When MgNiHfTi3O10 in P2/m is calculated with HSE06 hybrid DFT, the average volume per atom is 12 A^3/atom.

When ZnBe3Se4 in Amm2, No. 38 is calculated with r²SCAN+rVV10, the average volume per atom is 18 A^3/atom.

We ran r2SCAN meta-GGA on LaFeOsSi2 in I-4m2 and found that its average volume per atom is 17 A^3/atom.

We ran r2SCAN meta-GGA on Lu7GeNb7WO32 in P2, No. 3 and found that its average volume per atom is 12 A^3/atom.

When CaTa2O4 in Pmm2, No. 25 is calculated with r2SCAN meta-GGA, the average volume per atom is 12 A^3/atom.

We ran PBE0 on CaPbLu7Al7O24 in P1, No. 1 and found that its average volume per atom is 10 A^3/atom.

We ran r2SCAN meta-GGA on YAsS in Pnma, No. 62 and found that its average volume per atom is 21 A^3/atom.

In the lab, NdNi2Si2 (I4/mmm) shows a volume of 15.47 Å³/atom (diffraction). When NdNi2Si2 in I4/mmm, No. 139 is calculated with r2SCAN meta-GGA, the average volume per atom is 16 A^3/atom.

As measured, LiGaGeO4 (R-3) has a volume of 12.41 Å³/atom (diffraction). When LiGaGeO4 in I-4, No. 82 is calculated with r2SCAN meta-GGA, the average volume per atom is 13 A^3/atom.

We ran r2SCAN meta-GGA on NiGaSn in R-3m, No. 166 and found that its average volume per atom is 17 A^3/atom.

We ran r2SCAN meta-GGA on LiBa2HgPSF2 in P222_1, No. 17 and found that its average volume per atom is 22 A^3/atom.

When PdBi3 in P2/c, No. 13 is calculated with r2SCAN meta-GGA, the average volume per atom is 28 A^3/atom.

When Ti2Sn3TaSe3S3 in P6_3, No. 173 is calculated with r²SCAN+rVV10, the average volume per atom is 22 A^3/atom.

We ran r2SCAN meta-GGA on cerium gallate in Pnma, No. 62 and found that its average volume per atom is 12 A^3/atom.

When LiGaAl2O2N2 in Pmc2_1, No. 26 is calculated with HSE06 hybrid DFT, the average volume per atom is 11 A^3/atom.

We ran r2SCAN meta-GGA on Mg2SnSiN4 in I-42m and found that its average volume per atom is 12 A^3/atom.

When Sc2As in P4/nmm is calculated with r2SCAN meta-GGA, the average volume per atom is 20 A^3/atom.

We ran r²SCAN+rVV10 on Mg29Ga2Te32 in P-42m, No. 111 and found that its average volume per atom is 33 A^3/atom.

When NiCo3O4 in Pm-3m, No. 221 is calculated with r²SCAN+U, the average volume per atom is 10 A^3/atom.

When NaThPd6 in P4/mmm, No. 123 is calculated with r2SCAN meta-GGA, the average volume per atom is 17 A^3/atom.

When MgHgCd2S4 in I-42m, No. 121 is calculated with HSEsol, the average volume per atom is 24 A^3/atom.

We ran r²SCAN+rVV10 on Li3Zn4GaAl2Si10S10 in Cm, No. 8 and found that its average volume per atom is 20 A^3/atom.

We ran r²SCANh on Tl4Sr8PdNb10WO40 in P4/m, No. 83 and found that its average volume per atom is 14 A^3/atom.

When Ti12Ta8PdPt2Au9C16 in P-3m1 is calculated with r2SCAN meta-GGA, the average volume per atom is 13 A^3/atom.

We ran r2SCAN meta-GGA on Ac3Sb2N in Pnma, No. 62 and found that its average volume per atom is 34 A^3/atom.

Experimentally, In2W3O12 (Pbcn) has a volume of 18.38 Å³/atom (diffraction). When indium tungstate in Pbcn, No. 60 is calculated with r2SCAN meta-GGA, the average volume per atom is 19 A^3/atom.

We ran r²SCAN+D4 on NbTeCl in C2/m and found that its average volume per atom is 25 A^3/atom.

We ran r2SCAN meta-GGA on Ba6Sr21O26 in I4mm and found that its average volume per atom is 19 A^3/atom.

We ran r²SCAN+U+rVV10 on Co8(HPO2Cl)(H2PO2)7Cl8·8H2O in P1, No. 1 and found that its average volume per atom is 12 A^3/atom.

When Li2GaBS4 in Pc, No. 7 is calculated with HSE06 hybrid DFT, the average volume per atom is 17 A^3/atom.

When BiTa3O9 in P2_1/m, No. 11 is calculated with r2SCAN meta-GGA, the average volume per atom is 13 A^3/atom.

When PtInSn in F-43m, No. 216 is calculated with r2SCAN meta-GGA, the average volume per atom is 22 A^3/atom.